Computed values

DFT-PBE predicts that LiGaSe2 [R3m] (sheared by +3.6% between the [1-100] and [0001] axes) has a calculated band gap of 0.00 eV. As measured, unstrained LiGaSe2 (Pna21) has a band gap of 3.3 eV (powder, diffuse reflectance).

PET-OMat-S (machine-learned potential) predicts that HfAlCSi [R3m] has a bulk modulus of 142 GPa.

DFT-PBEsol gives Zr3As [P6_3/mmc] a formation energy of -0.45 eV per atom.

MACE-MPA-0 (machine-learned potential) predicts that ordered MnS0.8Se0.2 [Cm] (remark: without LO-TO splitting) has a highest zone-center phonon frequency of 261 cm⁻¹.

DFT-PBEsol predicts that TiS [P-6m2] (uniaxially strained by -1% along [0001]) has a mean transverse strain of 0.297 %.

DFT-PBEsol gives Hg4ZnSe5 [R3m] (+1% biaxial strain in the (0001) plane) a lattice constant a of 4.312 Å, a lattice constant c of 52.10 Å, a density of 7.498 g/cm³, a mean distance to the nearest neighbour of 2.600 Å, a shortest distance from Zn to its first shell of neighbours of 2.442 Å and a longest distance from Zn to its first shell of neighbours of 2.568 Å.

DFT-PBEsol predicts that Si2GeC [P-4m2] has a lattice constant a of 3.424 Å, a lattice constant c of 5.121 Å, a density of 3.895 g/cm³, a mean distance to the nearest neighbour of 2.063 Å, a shortest distance from Ge to its first shell of neighbours of 2.325 Å and a longest distance from Ge to its first shell of neighbours of 2.325 Å.

RPBE gives zincblende HfC [F-43m] a volume of 16.3 Å³ per atom.

DFT-PBE predicts that ZrMoN2 [P-3m1] ((11-20)-plane biaxial strain: +1%) has a volume of 11.3 Å³ per atom.

DFT-PBE gives CoAu3AgCd3 [P4mm] (-0.8% uniaxial strain along [001]) a density of states within about 0.2 eV of the Fermi level of 0.557 states/eV per atom, a spin polarisation near the Fermi level of -47.81 %, a largest spin moment on one atom of 1.511 μB, an energy relative to the unstrained cell of 0.117 meV/atom and a uniaxial stress, positive in tension of -0.241 GPa.

PBE+D3(BJ) predicts that Al6Te2Se3S [Cm] has a volume of 26.3 Å³ per atom.

DFT (LDA) predicts that Mg2HfPbO6 [Amm2] has a formation energy of -2.35 eV per atom.

HSE03 gives CuCrTe2 [P-3m1] a net magnetic moment of 0.77 μB per atom.

DFT (LDA) gives ordered PbSe0.5Te0.5 [Pmn2_1] a mean electron effective mass of 0.13 electron masses.

RPBE predicts that TaNbTi2Si4 [Pmmm] (at 2.5 GPa) has a density of states within about 0.2 eV of the Fermi level of 0.537 states/eV per atom.

DFT-PBEsol predicts that LiGaGe [P63mc] (+1% biaxial strain in the (0001) plane) has a volume of 17.5 Å³ per atom. Measurements on unstrained LiGaGe (P63mc) find a volume of 17.07 Å³/atom (diffraction).

PET-OMAD-S (machine-learned potential) gives rhombohedral LiNbO3 [R3c] (uniaxially strained by -1% along [11-20]) a lowest optical phonon at the zone centre (negative if imaginary) of 155.1 cm⁻¹.

DFT-PBEsol predicts that KLaTi2O6 [Pmm2] has a density of 5.208 g/cm³, a mean distance to the nearest neighbour of 2.080 Å, a lattice constant a of 3.886 Å, a lattice constant b of 7.803 Å, a lattice constant c of 3.888 Å and a mean distance from the Ti site to its 6 nearest neighbours of 1.954 Å.

PBE0 gives alpha-CsCl [Pm-3m] ((001)-plane biaxial strain: +1.5%) a calculated band gap of 6.92 eV. As measured, unstrained CsCl (CsCl type, Pm-3m) has a band gap of 8.3 eV (mostly low-temperature values).

DFT (LDA) predicts that Hf3SnO8 [I-42m] has a mean electron effective mass of 0.71 electron masses.

DFT-PBE predicts that Ca2NiWO6 [I4/m] (remark: doubtful) has a mean electron effective mass of 0.68 electron masses.

DFT-r2SCAN predicts that Zn3SiGe2N6 [C2/m] has a lattice constant a of 5.049 Å, a lattice constant b of 8.748 Å, a lattice constant c of 5.281 Å, a density of 6.811 g/cm³, a mean distance to the nearest neighbour of 2.011 Å and a β of the conventional cell of 108.5 °.

DFT-PBEsol gives an isolated sheet of MgBr2 a lattice constant a of 3.815 Å, a mean distance to the nearest neighbour of 2.668 Å and a height between the outermost atoms of 3.011 Å.

DFT-PBEsol predicts that Fe3Zn [Pm-3m] (on the lattice of Fe3Ag) (remark: doubtful) has a net magnetic moment of 1.89 μB per atom.

DFT-PBE predicts that Hf3SiO8 [C2/m] ((010)-plane biaxial strain: -1%) has a volume of 11.3 Å³ per atom.

DFT-PBE gives ilmenite-type MnSnO3 ((0001)-plane biaxial strain: +1.5%) a lattice constant a of 5.500 Å, a lattice constant c of 14.43 Å, a density of 5.840 g/cm³, a mean distance to the nearest neighbour of 2.100 Å, a shortest distance from Sn to its first shell of neighbours of 2.091 Å and a longest distance from Sn to its first shell of neighbours of 2.167 Å. Measurements on unstrained MnSnO3 (R-3) find a = 5.359, c = 14.505 Å (diffraction).

DFT-r2SCAN predicts that ZrSnS2Se2 [P-3m1] (remark: doubtful: it includes the strain energy of another functional's geometry) has a formation energy of -1.03 eV per atom.

rVV10 gives Pt3S4Se2 [P-3m1] (+1.5% biaxial strain in the (0001) plane) a volume of 20.2 Å³ per atom.

SevenNet-0 (machine-learned potential) gives LaRuSi [P4/nmm] ((001)-plane biaxial strain: -4.5%) (remark: without LO-TO splitting) a highest zone-center phonon frequency of 334 cm⁻¹.

DFT-PBEsol gives Au [Im-3m] a mean Fermi velocity of 13.94 10⁵ m/s.

DFT (LDA) gives dhcp Al [P6_3/mmc] (sheared by +1.5% between the [1-100] and [11-20] axes) a density of states within about 0.2 eV of the Fermi level of 0.409 states/eV per atom and a mean Fermi velocity of 13.03 10⁵ m/s.

DFT (LDA) gives stishovite (SiO2) [P4_2/mnm] (remark: doubtful: it includes the strain energy of another functional's geometry) an energy relative to the P1 structure of -52.24 meV/atom.